Calculated properties

[HSE] pyrite-type PtN2, under biaxial strain of -1.6% in the (001) plane: calculated bandgap energy = 2.79 eV
[HSEsol] Ba2BiBr (R-3m): mean atomic volume = 41.7 A^3/atom
[GGA-PBEsol] Zr2Ti4TaMoGe4 (I4mm): cell length a = 5.186 Å, unit-cell parameter c = 14.68 Å, mass density = 7.918 g/cm^3, mean nearest-neighbour distance = 2.647 Å
[r²SCAN+SOC] Pt7Al (Fm-3m): calculated bandgap energy = 0.00 eV
[DD-RSH-CAM] In2Br3I3 (P-6), pressure: 3 GPa: calculated bandgap energy = 2.70 eV
[GGA-PBEsol] FeIn2SnO6 (R-3), spins antiparallel between neighbouring (0001) planes: mass density = 6.736 g/cm^3, mean nearest-neighbour distance = 2.090 Å
[LDA] YNiSb (F-43m), ε_biax = +1.6% in the (001) plane, all other strains zero: strain energy per atom = 8.241 meV atom⁻¹, mean biaxial stress (tension positive) = 4.039 GPa
[GGA-PBEsol] Y5CoHg4 (P4/mmm), pressure: 2 GPa: magnetic moment = 0.05 μB/atom
[HSE] SiSb4Te7 (P-3m1), under biaxial strain of -2.4% in the (0001) plane: calculated lowest direct band-gap energy E_dir = 0.491 eV
[r²SCAN+D4] C10H6F6N2O2 (P-1): mean atomic volume = 9.8 A^3/atom; vs lab value: volume 10.64 Å³/atom (294 K, diffraction)
[PET-OMat-S (machine-learned potential)] PbMgSeTe (P2/m): compression modulus = 46 GPa
[rVV10+U] LaAgAuGa2 (P4/nmm): density of states within about 0.2 eV of the Fermi energy = 0.640 states/eV per atom
[GLLB-SC] SiGe (P-6m2), under biaxial strain of -1.5% in the (10-10) plane: conduction-band effective mass = 0.32 m0
[WC] SnO2 (I4/m): calculated lowest direct band-gap energy E_dir = 1.957 eV; vs lab value: SnO2 (P42/mnm): band gap 3.3 eV (powder, diffuse-reflectance absorption edge)
[HSE] Ti5Pb3 (P63/mcm) (remark: doubtful: it includes the strain energy of another functional's geometry): E_form = -0.08 eV atom⁻¹
[HSE] VNi (P4/mmm): mean atomic volume = 11.5 A^3/atom
[HSE] SiO2 (P21), +3% shear deformation between [100] and [010]: conduction-band effective mass = 0.56 m0; vs lab value: SiO2 (amorphous): electron mass 0.5 m_e (film, tunnelling effective mass, thermally grown thin oxide, Fowler-Nordheim tunnelling)
[HSE] Y3Ga2Al2N7 (R3m): calculated bandgap energy = 1.43 eV
[r²SCAN] BeZnSi2As4 (I-42m): mean atomic volume = 20.1 A^3/atom
[r²SCAN+rVV10] La4PdO8 (Cmmm): mean atomic volume = 14.2 A^3/atom
[GGA-PBEsol] Cr3Mn (Cmcm): mean atomic volume = 10.9 A^3/atom
[HSE06+D3] C6H7NSe3 (P21/m): average first-shell bond length around the Se site = 1.849 Å
[HSE] MnZnGa4O8 (F-43m), ε_biax = +2% in the (111) plane, all other strains zero: calculated bandgap energy = 2.62 eV
[HSE06+D3(BJ)] ScOI (C2/m): calculated bandgap energy = 3.10 eV